DFT results

MS2 run on NiAs-type palladium monotelluride finished: DOS within ~0.2 eV of EF = 0.499 states/eV per atom, avg. Fermi velocity vF = 5.921 10⁵ m/s
GGA-PBEsol run on Rh2Li3 (space group R-3m), at 4 GPa finished: DOS within ~0.2 eV of EF = 0.876 states/eV per atom
WC run on Mo₂VSi₂ (space group P4/mbm, tetragonal), +2.4% (001) biaxial strain finished: DOS within ~0.2 eV of EF = 0.871 states/eV per atom
optB86b-vdW run on In4SnC2Se (space group P-6m2) finished: DOS within ~0.2 eV of EF = 0.282 states/eV per atom
HSE03 run on LuFeC₂ (space group P4/nmm, tetragonal) finished: DOS within ~0.2 eV of EF = 0.304 states/eV per atom, spin polarization near the Fermi level = 10.03 %, maximum local spin moment = 2.098 Bohr magnetons
r²SCAN run on Sn₂GeSiN₄ (space group I4̄, tetragonal), lattice fixed to that of Zn₂GeSiN₄ finished: DOS within ~0.2 eV of EF = 0.258 states/eV per atom
LDA run on GeSeTe (space group Immm, orthorhombic), at 4.5 GPa finished: DOS within ~0.2 eV of EF = 0.368 states/eV per atom
GGA-PBEsol run on TiCoNi₂Ge₂ (space group P4mm, tetragonal) finished: DOS within ~0.2 eV of EF = 1.125 states/eV per atom, spin polarization near the Fermi level = -25.02 %, maximum local spin moment = 0.985 Bohr magnetons
r²SCAN run on La₄Ru₄AlGa (space group C2, monoclinic), -1.2% (100) biaxial strain finished: DOS within ~0.2 eV of EF = 0.485 states/eV per atom, strain energy Es = 1.958 meV per atom, half-trace of the in-plane stress tensor (compression negative) = -1.073 GPa
r2SCAN+SOC run on PrMnSi (space group P4/nmm) (remark: 4f moments left out) finished: DOS within ~0.2 eV of EF = 0.728 states/eV per atom, maximum local spin moment = 2.246 Bohr magnetons, largest orbital moment magnitude on any atom = 0.007 Bohr magnetons; vs experiment: PrMnSi (Pmmn): ordered moment = 2.86 μB (for Mn, 2 K, neutron powder diffraction)
LDA run on SnSbSe₂ (space group P2₁/m, monoclinic) finished: DOS within ~0.2 eV of EF = 0.194 states/eV per atom
rVV10 run on 2H-vanadium ditelluride, lattice fixed to that of TaTe₂ finished: DOS within ~0.2 eV of EF = 0.412 states/eV per atom, spin polarization near the Fermi level = 8.11 %, maximum local spin moment = 1.073 Bohr magnetons
r²SCAN run on TaWMo₂C₄ (space group P3m1, trigonal), +1% (0001) biaxial strain finished: DOS within ~0.2 eV of EF = 0.327 states/eV per atom, strain energy Es = 5.186 meV per atom, half-trace of the in-plane stress tensor (compression negative) = 7.574 GPa
LDA run on Hf₃Pt₂NiAl₃ (space group P6̄2m, hexagonal), +2.4% [0001] uniaxial strain finished: DOS within ~0.2 eV of EF = 0.363 states/eV per atom, strain energy Es = 3.173 meV per atom, uniaxial stress (+ tensile, − compressive) = 1.646 GPa
r²SCAN run on Ir2Al3 (space group P63/mmc), at 6 GPa finished: DOS within ~0.2 eV of EF = 0.308 states/eV per atom
LDA (VWN) run on PS₂ (space group P3̄m1, trigonal), lattice fixed to that of AsS₂ finished: DOS within ~0.2 eV of EF = 0.457 states/eV per atom, avg. Fermi velocity vF = 5.461 10⁵ m/s